rhombohedral LAO (R-3c) | r2SCAN+D3 | bulk modulus B: 205 GPa; vs experimental value: bulk modulus = 195.8 GPa (average of Carpenter et al.'s measured elastic constants)
zinc dibromide (ZnBr2) (I4_1/acd) | DFT (PBEsol) | lattice parameter a: 11.851 Å | unit-cell parameter c: 21.235 Å; vs experimental value: a = 11.389, c = 21.773 Å (diffraction)